First-principles data

Compound & Symmetry & System & Theory & Calculated energy band gap [eV] & experimental value \\
\hline
orthorhombic ScV3NiN5 & Amm2 & - & DFT-PBEsol & 0.00 & - \\
rhombohedral SnCdTe2 & R-3m & - & DFT-PBEsol & 0.00 & - \\
orthorhombic InCl & Cmcm & (0 0 1) surface plane, 20.3 Å film & GLLB-SC & 2.62 & - \\
wurtzite CdS & P63mc & (10-10) surface plane, 3.6 Å film & PBE+D3(BJ) & 1.97 & bulk CdS (P63mc): band gap = 2.5 eV \\
alpha-PtO2 & P-3m1 & 2D sheet, 1 layer & HSE06@PBE & 3.28 & PtO2 (P-3m1): band gap = 1.8 eV (nanostructure, quoted from Jin et al.) \\
monoclinic KAgSiO3 & C2/c & (0 0 1) surface plane, 5.0 Å film & DFT-PBE & 2.73 & - \\
trigonal In2BAs3 & P3m1 & (11-20) surface plane, 6.0 Å film & DFT-PBEsol & 0.34 & - \\
beta-Si3N4 & - & (0001) surface plane, 5.9 Å film & DFT-PBE & 2.26 & bulk Si3N4 (amorphous): band gap = 5.0 eV (298 K) \\
NaI & Fm-3m & - & DFT-HSE06 & 4.77 & band gap = 5.9 eV (300 K, Tl-activated scintillator) \\
monoclinic Fe3Ni2 & C2/m & - & DFT-PBE & 0.00 & - \\
zincblende ZnO & - & - & DFT-PBE & 0.63 & band gap = 3.27 eV (zinc blende) \\
orthorhombic TiTaSiGe & Pmmn & (1 0 0) surface plane, 5.4 Å film & DFT-PBEsol & 0.00 & - \\
alpha-LiGaO2 & - & (11-20) surface plane, 4.3 Å film & DFT (LDA) & 2.05 & LiGaO2 (Pna21): optical gap = 5.6 eV (at an unstated temperature, on a sample made by ion exchange) \\
tetragonal GaPO4 & I-4 & (1 0 0) surface plane, 7.4 Å film & HSE06@PBE & 5.05 & bulk GaPO4 (P3121): band gap = 7.1 eV \\
rhombohedral ScIn3O6 & R3 & - & DFT-PBE & 2.17 & - \\
CrB-type YGe & Cmcm & - & SCAN & 0.00 & band gap = 0 eV (metallic, no gap) \\